Compound & Symmetry & System & Method & Remark & Result & experiment \\
\hline
ilmenite-type zinc tin trioxide & - & bismuth substituting for tin (BiSn), substituted fraction x = 1/8 & GGA-PBEsol & - & substitution energy E$_{sub}$ 2.63 eV & - \\
PAsO$_{4}$ & Pnma & freestanding sheet, 2 ML & LDA & - & cleavage energy E$_{cl}$ 0.99 J m⁻² & - \\
tin(II) fluoride (111) & Fm$\bar{3}$m & d$_{slab}$ = 6.7 Å & LAK & doubtful: it includes the strain energy of another functional's geometry & surface formation energy 0.01 J m⁻² & - \\
ordered Hf$_{0.5}$Zr$_{0.5}$GeO$_{4}$ & C2 & aluminum substituting for germanium (AlGe) (site 1 of 2), substituted fraction x = 1/4 & GGA-PBEsol & doubtful: it relaxed to a cell whose proportions differ from the given one's by over 8% & total spin magnetic moment of the cell 1 μ_B; maximum local spin moment 0.099 μ_B & - \\
theta-tantalum mononitride (11$\bar{2}$0) & P$\bar{6}$m2 & d$_{slab}$ = 5.9 Å & revPBE & - & electron work function 4.26 eV & TaN (phase not stated): work function 4.3 eV (film, approximate, gate metal) \\
bismuth(III) telluride & - & phosphorus substituting for tellurium (PTe) (6-fold site) in a sheet, substituted fraction x = 1/21 & optB86b-vdW & - & calculated max. energy gap near E$_{F}$ 0.872 eV; calculated occupied-unoccupied gap 0.000 eV & - \\
gallium(III) phosphide (110) & - & d$_{slab}$ = 9.6 Å & LAK & doubtful: it includes the strain energy of another functional's geometry & surface formation energy 0.93 J m⁻² & surface energy 1.9 J/m² (zinc-blende, (110) face) \\
ordered PtGe$_{0.5}$Si$_{0.5}$ & P2$_{1}$/m & - & GGA-PBEsol & - & average DOS within approximately ±0.4 eV of the Fermi level 0.280 states/eV per atom & - \\
FeSb2 & - & (001) film, about 8 Å thick, with Cr for the outermost Fe & GGA-PBE & - & average DOS within approximately ±0.2 eV of the Fermi level 0.959 states/eV per atom; DOS spin polarization near E$_{F}$ -21.94 %; maximum local spin moment 3.358 μ_B & - \\
silver(I) nitrite & Imm2 & freestanding sheet, 2 ML & LDA & - & calculated band gap E$_{g}$ 0.53 eV & - \\
Fe4SeTe3 & Amm2 & sheet, 1 layer & LDA & doubtful & electron work function 4.38 eV & - \\
L10 FePt & P4/mmm & (110) surface, 5.7 Å film & GGA-PBEsol & - & surface formation energy 2.56 J m⁻² & - \\
rhodium monogermanide & Pnma & - & r²SCAN & - & average DOS within approximately ±0.2 eV of the Fermi level 0.479 states/eV per atom & - \\
Mn$_{3}$SeTe$_{2}$ & P$\bar{3}$m1 & neutral antisite tellurium on the manganese sublattice (TeMn) (next to 6 Te), 24-atom cell, μ$_{i}$ = μ$_{i}$(pure element) & LDA & doubtful: it includes the strain energy of another functional's geometry & defect formation enthalpy ΔH$_{f}$ 0.08 eV & - \\
Li$_{3}$Al$_{2}$GaO$_{6}$ (010) & C2/m & d$_{slab}$ = 12.8 Å & r²SCAN & - & IP 6.24 eV & - \\
ordered Ge$_{1.5}$Si$_{1.5}$N$_{4}$ & P3 & neutral nitrogen vacancy defect (VN) (site 3 of 8), 28 atoms/cell & GGA-PBEsol & - & average outward displacement of the defect's nearest neighbors -0.053 angstrom; maximum displacement of a host atom from its unrelaxed position 0.082 angstrom & - \\
corundum-type indium sesquioxide (0001) & - & d$_{slab}$ = 9.8 Å & SevenNet-l3i5 (machine-learned potential) & - & surface formation energy 0.99 J m⁻² & - \\
ordered Cd$_{0.5}$Zn$_{0.5}$Se$_{0.75}$Te$_{0.25}$ (010) & Cm & d$_{slab}$ = 8.4 Å & PBE0@PBE & - & electron affinity (EA) 3.34 eV & - \\
ordered ZnS$_{0.6}$Se$_{0.4}$ & Cm & neutral zinc vacancy defect (VZn) (site 4 of 5), 30-atom cell, μ$_{i}$ = μ$_{i}$(pure element) & r²SCAN & doubtful: it includes the strain energy of another functional's geometry & defect formation enthalpy ΔH$_{f}$ 4.24 eV & - \\
ordered Sn$_{0.25}$Si$_{0.25}$Ge$_{0.5}$ & P$\bar{4}$m2 & - & PET-OMat-S (machine-learned potential) & - & volume 25.7 Å^3/atom & - \\
ZnIn2Se4 & I-4 & neutral In vacancy (site 2 of 2), under -1% of biaxial strain in the (001) plane, 35-atom cell, from the pure elements & GGA-PBE & doubtful: it includes the strain energy of another functional's geometry & defect formation enthalpy ΔH$_{f}$ 3.07 eV & - \\
lithium bismuthate (11$\bar{2}$0) & R$\bar{3}$c & d$_{slab}$ = 10.8 Å & GGA-PBEsol & - & average nearest-neighbor distance ⟨d$_{NN}$⟩ 1.958 angstrom; film thickness (nucleus to nucleus) 10.21 angstrom; shortest interatomic distance 1.869 angstrom & - \\
ordered ZnS$_{0.75}$Se$_{0.25}$ & Amm2 & neutral zinc vacancy defect (VZn) (next to 2 S and 2 Se), 48-atom cell, μ$_{i}$ = μ$_{i}$(pure element) & PET-OMat-S (machine-learned potential) & - & defect formation enthalpy ΔH$_{f}$ 3.05 eV & - \\
PdPtSTe & R3m & freestanding sheet, 1L & r2SCAN+D3(BJ) & - & cleavage energy E$_{cl}$ 0.83 J m⁻² & - \\
m-hafnium dioxide (010) & - & d$_{slab}$ = 10.3 Å & RPBE & doubtful: it includes the strain energy of another functional's geometry & surface formation energy 2.33 J m⁻² & - \\
lanthanum yttriate (001) & C2/m & d$_{slab}$ = 11.4 Å & HSE & - & calculated band gap E$_{g}$ 4.70 eV & - \\
Ga3AsP2 & Cc & - & PBE+D3(BJ) & doubtful: it includes the strain energy of another functional's geometry & formation energy -0.36 eV atom⁻¹ & - \\
ordered Al$_{0.25}$In$_{0.75}$ & Pm$\bar{3}$m & - & SevenNet-0 (machine-learned potential) & doubtful: the cell and its end members may not have kept one structure & enthalpy of mixing ΔH$_{mix}$ with respect to pure Fm$\bar{3}$m aluminum and Fm$\bar{3}$m indium 124.3 meV atom⁻¹ & - \\
gallium bismide & - & (110) surface slab, approx. thickness 13 Å, P instead of the outermost Bi & GGA-PBE & - & electron work function 4.59 eV & - \\
scheelite lanthanum orthoniobate (001) & - & d$_{slab}$ = 5.9 Å & rev-vdW-DF2 & - & calculated band gap E$_{g}$ 4.16 eV & LaNbO4 (C2/c): optical gap 4.35 eV (from a fit that allows for excitons, at an unstated temperature, by diffuse reflectance, on a powder) \\
gamma-H$_{2}$CdO$_{2}$ & - & indium substituting for cadmium (InCd), substituted fraction x = 1/6 & GGA-PBEsol & - & lattice constant a 6.584 angstrom; lattice parameter b 10.08 angstrom; c-axis length 3.458 angstrom; average bond length at the dopant site (6 nearest neighbors) 2.219 angstrom; lattice volume change on a per-atom basis 1.227 % & - \\
Pd$_{3}$Cu$_{3}$In$_{2}$ & Pmm2 & gold substituting for copper (AuCu) (site 3 of 3), Au doping level: 8.33% & GGA-PBEsol & - & average DOS within approximately ±0.4 eV of the Fermi level 0.324 states/eV per atom & - \\